Computed values

| Formula | Space group | Case | Theory | Remark | Work function [eV] | experiment |
|---|---|---|---|---|---|---|
| pyrite-type PdSb2 | - | (001) surface, 6.5-Å-thick slab | AM05 | - | 4.45 | - |
| RuNbO4 | Cmmm, orthorhombic | (010) surface, 9.9-Å-thick slab | DFT-PBE | - | 4.88 | - |
| BiMoN3 | P4mm, tetragonal | freestanding sheet, 1L | DFT (LDA) | doubtful | 8.37 | - |
| AgAl | - | (11-20) film, about 9 Å thick, with In for the outermost Al | PBE+D3(BJ) | - | 3.88 | - |
| FeB-type HfSi | - | (100) surface, 13.6-Å-thick slab | DFT-PBEsol | - | 2.82 | - |
| ZrTiSi4 | Amm2, orthorhombic | (010) surface, 5.4-Å-thick slab | DFT (LDA) | - | 4.60 | - |
| L21 TiCo2Sn | - | (110) surface, 8.5-Å-thick slab | DFT-PBEsol | - | 4.34 | - |
| FeB-type MnB | Pnma, orthorhombic | (001) surface, 4.1-Å-thick slab | DFT-r2SCAN | doubtful | 4.64 | - |
| Mo2V2Se3Te5 | Pm | sheet, 1 layer | RPBE | doubtful | 4.58 | - |
| PtAs | P63/mmc | (11-20) surface, 7.8 Å film | DFT-PBE | - | 4.33 | - |
| ScSn3 | P63/mmc | (0001) surface, 8.4 Å film | DFT-r2SCAN | - | 3.86 | - |
| NiAl | - | slab cut parallel to the (110) plane, thickness ~8 Å, Si replacing the outermost Al atoms | DFT-PBEsol | - | 5.07 | - |
| delafossite CuRhO2 | R-3m, rhombohedral | (11-20) surface, 4.6-Å-thick slab | DFT-r2SCAN | - | 4.71 | - |
| TiNiSi2 | Pmn21, orthorhombic | (100) surface, 9.5-Å-thick slab | DFT-PBE | - | 4.30 | - |
| GeO2 | - | (001) film, about 9 Å thick, with Se for the outermost O | optB88-vdW | - | 5.13 | - |
| CoCu | P2/m, monoclinic | (001) surface, 12.1-Å-thick slab | DFT-PBEsol | - | 5.05 | - |
| MoReS2Te2 | Imm2, orthorhombic | (110) surface, 5.1-Å-thick slab | DFT-PBE | - | 4.61 | - |
| Li3ZnSn | R3m | (11-20) surface, 6.8 Å film | DFT-PBE | - | 3.86 | - |
| Ti2CuAl | Pmmm | (110) surface, 4.6 Å film | DFT-r2SCAN | - | 4.60 | - |
| CoNiCu | I4mm, tetragonal | (110) surface, 8.7-Å-thick slab | DFT-PBEsol | - | 4.85 | - |
| Al | - | slab cut parallel to the (10-10) plane, thickness ~7 Å, Ag replacing the outermost Al atoms | MS2 | - | 4.33 | - |
| Rh | - | (111) surface, 6.6-Å-thick slab | rev-vdW-DF2 | - | 5.36 | work function = 5.6 eV ((111) face) |
| TaGeSi | P3212, trigonal | (0001) surface, 6.6-Å-thick slab | DFT-PBE | - | 4.23 | - |
| Fe3Pt | - | slab cut parallel to the (111) plane, thickness ~9 Å, Mn replacing the outermost Fe atoms | DFT-PBE | doubtful | 4.57 | - |